{"compound": "tetragonal Y2PCl3", "space_group": "P4/mmm", "system": "uniaxially strained by +2% along [110]", "method": "PET-MAD-S 1.6 (machine-learned potential)", "energy relative to the unstrained cell [meV/atom]": 2.988, "uniaxial stress, positive in tension [GPa]": 1.755}
{"compound": "orthorhombic HfZr2NbO8", "space_group": "Pmm2", "method": "DFT-PBEsol", "lattice constant a [Å]": 3.564, "lattice constant b [Å]": 3.564, "lattice constant c [Å]": 10.21, "density [g/cm³]": 7.446, "mean distance to the nearest neighbour [Å]": 2.062, "shortest distance from Hf to its first shell of neighbours [Å]": 2.061}
{"compound": "orthorhombic ordered Zr0.5Ti0.5Si2", "space_group": "F222", "method": "DFT-PBE", "lattice constant a [Å]": 4.971, "lattice constant b [Å]": 8.513, "lattice constant c [Å]": 8.791, "density [g/cm³]": 4.489, "mean distance to the nearest neighbour [Å]": 2.606, "shortest distance from Ti to its first shell of neighbours [Å]": 2.638}
{"compound": "Fe2HfO4", "space_group": "Fd-3m", "method": "DFT-PBE", "formation energy [eV per atom]": -1.8}
{"compound": "monoclinic Hf3MoN2", "space_group": "Cc", "method": "DFT (LDA)", "remark": "doubtful: it includes the strain energy of another functional's geometry", "formation energy [eV per atom]": -1.3}
{"compound": "cubic ZnLu2S4", "space_group": "Fd-3m", "method": "PET-OMAD-S (machine-learned potential)", "bulk modulus [GPa]": 74}
{"compound": "YAgSi", "space_group": "P-62m", "method": "DFT-PBEsol", "volume [Å³ per atom]": 19}
{"compound": "B1 thallium chloride", "method": "DFT-PBEsol", "remark": "without LO-TO splitting", "highest zone-center phonon frequency [cm⁻¹]": 82, "lab value": "TlCl (Pm-3m): zone-centre TO phonon = 63 cm⁻¹ (infrared reflectivity oscillator fit)"}
{"compound": "tetragonal Cr3AgN", "space_group": "P-4m2", "method": "DFT (LDA)", "density of states within about 0.4 eV of the Fermi level [states/eV per atom]": 0.823, "largest spin moment on one atom [μB]": 2.529}
{"compound": "Rb4GaVF12", "space_group": "P-3m1", "method": "r2SCAN+D3(BJ)", "volume [Å³ per atom]": 16}
{"compound": "rhombohedral Sn4GeSTe4", "space_group": "R3m", "system": "biaxial ε_∥ = +3%, (11-20) plane", "method": "DFT-PBE", "remark": "doubtful: the gap is so narrow that the bands may be inverted", "hole mass (harmonic mean over directions) [m_e]": 0.104}
{"compound": "ReSSe", "space_group": "P-6m2", "system": "on the lattice of WSSe", "method": "PBE+D3(BJ)", "mean distance to the nearest neighbour [Å]": 2.465, "mean distance from the Re site to its 6 nearest neighbours [Å]": 2.465}
{"compound": "trigonal In5AlP3As3", "space_group": "P3m1", "method": "PET-OMAD-S (machine-learned potential)", "elastic constant C44 [GPa]": 25.58}
{"compound": "tetragonal B2NAs", "space_group": "P-4m2", "system": "biaxial ε_∥ = +1%, (110) plane", "method": "GFN1-xTB (tight binding)", "lowest optical phonon at the zone centre (negative if imaginary) [cm⁻¹]": 307.3}
{"compound": "IrMn", "space_group": "Pm-3m", "method": "DFT-PBEsol", "volume [Å³ per atom]": 14, "lab value": "IrMn (P4/mmm): volume = 13.53 Å³/atom (diffraction)"}
{"compound": "tetragonal ordered InP0.5As0.5", "space_group": "P-4m2", "system": "biaxial ε_∥ = -0.8%, (110) plane", "method": "PET-MAD-S 1.6+D3(BJ) (machine-learned potential)", "volume [Å³ per atom]": 26}
{"compound": "orthorhombic Mn2FeCo3Ni6", "space_group": "Pmm2", "system": "biaxial ε_∥ = +0.8%, (001) plane", "method": "MEAM (force field)", "energy relative to the unstrained cell [meV/atom]": 1.071, "mean in-plane stress, positive in tension [GPa]": 1.886}
{"compound": "tetragonal HfTaGe2", "space_group": "P4/mmm", "method": "DFT-PBEsol", "calculated band gap [eV]": 0.0}
{"compound": "CdZnS2", "space_group": "P3m1", "system": "-3.6% uniaxial strain along [0001]", "method": "Stillinger-Weber (force field)", "energy relative to the unstrained cell [meV/atom]": 11.04, "uniaxial stress, positive in tension [GPa]": -4.532}
{"compound": "Li2PbSn", "space_group": "P4/mmm", "system": "+3% uniaxial strain along [110]", "method": "DFT-PBEsol", "remark": "doubtful: the k-mesh, or the interpolation on it, may be too coarse", "density of states within about 0.2 eV of the Fermi level [states/eV per atom]": 0.389, "mean Fermi velocity [10⁵ m/s]": 9.986}
{"compound": "tetragonal Zr5CrSb9", "space_group": "P4/n", "method": "DFT-PBE", "volume [Å³ per atom]": 24}
{"compound": "monoclinic LiAlW2O8", "space_group": "P2", "method": "mBJ", "remark": "doubtful", "mean electron effective mass [electron masses]": 4.59}
{"compound": "bcc iron", "space_group": "Im-3m", "method": "WC", "density of states within about 0.2 eV of the Fermi level [states/eV per atom]": 0.947, "mean Fermi velocity [10⁵ m/s]": 4.221, "spin polarisation near the Fermi level [%]": 43.33, "largest spin moment on one atom [μB]": 2.115, "lab value": "ordered moment = 2.2 μB (for Fe, polarized neutron diffraction)"}
{"compound": "hexagonal tantalum diarsenide", "space_group": "P6_222", "method": "DFT-PBE", "volume [Å³ per atom]": 17}
{"compound": "monoclinic HfPtS4", "space_group": "P2/m", "system": "biaxial ε_∥ = +3%, (100) plane", "method": "rVV10", "calculated smallest direct gap [eV]": 0.808}
{"compound": "rhombohedral InGaAl2O6", "space_group": "R3", "method": "DFT-PBE", "formation energy [eV per atom]": -2.3}
{"compound": "tetragonal tungsten dioxide", "space_group": "P4_2/mnm", "system": "using the SnO2 cell parameters", "method": "DFT-PBEsol", "lowest optical phonon at the zone centre (negative if imaginary) [cm⁻¹]": -368.0}
{"compound": "Li2Au3F6", "space_group": "C2/m", "method": "DFT-PBE", "density [g/cm³]": 7.341, "mean distance to the nearest neighbour [Å]": 1.941, "lattice constant a [Å]": 6.137, "lattice constant b [Å]": 5.686, "lattice constant c [Å]": 9.423, "β of the conventional cell [°]": 98.51}
{"compound": "monoclinic AgCrS2O8", "space_group": "C2/m", "method": "DFT (r2SCAN)", "net magnetic moment [μB per atom]": 0.2}
{"compound": "rhombohedral NaSn2As2", "space_group": "R-3m", "system": "biaxial ε_∥ = -0.5%, (0001) plane", "method": "DFT-PBEsol", "lattice constant a [Å]": 3.983, "lattice constant c [Å]": 27.61, "density [g/cm³]": 5.386, "mean distance to the nearest neighbour [Å]": 2.758, "shortest distance from As to its first shell of neighbours [Å]": 2.679, "longest distance from As to its first shell of neighbours [Å]": 2.679, "lab value": "unstrained NaSn2As2 (trigonal layered, SnAs bilayers, R-3m): a = 4.004, c = 27.594 Å (hexagonal setting, powder XRD)"}
{"compound": "tetragonal CaCoNiBi2", "space_group": "I-4m2", "method": "AM05", "density of states within about 0.2 eV of the Fermi level [states/eV per atom]": 0.933, "spin polarisation near the Fermi level [%]": -38.60, "largest spin moment on one atom [μB]": 0.772}
{"compound": "geikielite (magnesium titanate)", "method": "DFT (LDA)", "calculated smallest direct gap [eV]": 3.478, "lab value": "band gap = 3.7 eV (298 K)"}